As measured, CoFe (Pm-3m) has a bulk modulus of 188 GPa (300 K). When CoFe [P-3m1] is calculated with DFT (PBEsol), the bulk modulus B<sub>0</sub> is 225 GPa.
We ran optB86b-vdW on VAs [I41md] and found that its bulk modulus B<sub>0</sub> is 155 GPa.